CaAgPb (P6̄m2) | r2SCAN | mean atomic volume: 25.7 Å³ per atom
KInTe₂ (I4/mcm) | r2SCANh | mean atomic volume: 35.1 Å³ per atom; vs measured: volume 33.78 Å³/atom (296 K, diffraction)
Sr₆Co₄O₁₃ (Cmmm) | r2SCAN | mean atomic volume: 13.1 Å³ per atom
CaAsP₂ (P1̄) | HSE06 | mean atomic volume: 21.2 Å³ per atom